DFT results

hybrid DFT (HSE06) gives tetragonal Al2 Cu1 Rh1 (No. 123) a near-Fermi-level density of states (DOS, window half-width ≈ 0.2 eV) of 0.212 states/eV per atom and a mean Fermi speed of 9.730 10⁵ m/s.
GAM gives Pt3AgGa2 (P4/mmm) (remark: doubtful: it relaxed to a cell whose proportions differ from the given one's by over 8%) a cell volume per atom of 15.8 A^3/atom.
hybrid DFT (HSE06) predicts that Ag2CdSiS2Se2 (C2) (+1.6% uniaxial strain along [010]) has a theoretical minimum direct band gap of 1.841 eV, a direction-averaged hole mass m<sub>h</sub> (harmonic mean) of 1.026 m_0, an elastic strain energy of 0.595 meV atom⁻¹ and a uniaxial stress (+ tensile, − compressive) of 0.514 GPa.
PET-MAD-S 1.6 (machine-learned potential) gives tetragonal Pb4 Se1 Sn1 Te4 (No. 139) a G<sub>VRH</sub> of 20.81 GPa, a Young's modulus (Voigt–Reuss–Hill average) of 53.19 GPa, a single-crystal elastic constant C11 of 66.76 GPa, a single-crystal elastic constant C12 of 45.84 GPa, a single-crystal elastic constant C13 of 6.68 GPa and a single-crystal elastic constant C33 of 108.0 GPa.
sX-LDA gives Ca3PbSe4 (P4/mmm) a theoretical energy gap of 1.37 eV.
DFT (r2SCAN) predicts that Pd4Mn5 (Immm) (remark: not the ground state; doubtful: it relaxed to a cell whose proportions differ from the given one's by over 8%) has a min. optical phonon freq. at Γ (imag. as negative) of 26.95 cm⁻¹.
r²SCAN+SOC gives rhombohedral Co1 Ni1 (No. 166) a near-Fermi-level density of states (DOS, window half-width ≈ 0.2 eV) of 0.997 states/eV per atom, a maximum site-projected spin moment of 1.864 Bohr magnetons and a maximum absolute m<sub>orb</sub> over all atomic sites of 0.069 Bohr magnetons. Experiment gives Co1 Ni1 (alloy, Fm-3m) an ordered moment of 1.8 μB (for Co, neutron diffuse scattering).
r²SCAN+rVV10 predicts that trigonal Be1 Cd1 Pb2 Se4 (No. 156) has an electron effective mass of 0.73 m_0.
DFT (r2SCAN) gives tetragonal Co8 Ta1 (No. 139) (in the ferromagnetic phase) (remark: doubtful: it includes the strain energy of another functional's geometry) a ΔH<sub>f</sub> of 0.02 eV per atom.
evGW@r²SCAN gives orthorhombic O4 Sn3 Zn1 (No. 38) a theoretical energy gap of 1.81 eV.
DFT (LDA) predicts that orthorhombic Cu1 Ir1 Mo4 Ta1 W1 (No. 25) (+3% (010) biaxial strain) (remark: doubtful: the average over energy may be far from the value at the Fermi level itself, and can even change the other way) has a near-Fermi-level density of states (DOS, window half-width ≈ 0.2 eV) of 1.139 states/eV per atom.
DFT (r2SCAN) predicts that tetragonal Bi2 Cl1 La1 O4 (No. 123) has a cell volume per atom of 17.9 A^3/atom.
DFT-PBEsol gives orthorhombic S1 Se4 Te1 Zn6 (No. 21) a theoretical minimum direct band gap of 1.195 eV.
hybrid DFT (HSE06) predicts that trigonal Hg2 Rb1 Sb2 Tl1 (No. 164) has a cell volume per atom of 34.7 A^3/atom.
PBEsol+SOC predicts that Hf2NiAl3 (R-3m) has a near-Fermi-level density of states (DOS, window half-width ≈ 0.2 eV) of 0.885 states/eV per atom.
DFT-PBEsol predicts that rhombohedral Pb5 Pt2 (No. 166) (fixed Pt<sub>2</sub>Sn<sub>5</sub> cell) has a single-crystal elastic constant C33 of 166.0 GPa, a single-crystal elastic constant C44 of 37.58 GPa, a ν (Hill average) of 0.403, a speed of sound (longitudinal, polycrystalline) of 3.362 km s⁻¹, a polycrystalline shear wave velocity of 1.356 km s⁻¹ and a Debye characteristic temperature from elastic data of 159.8 K.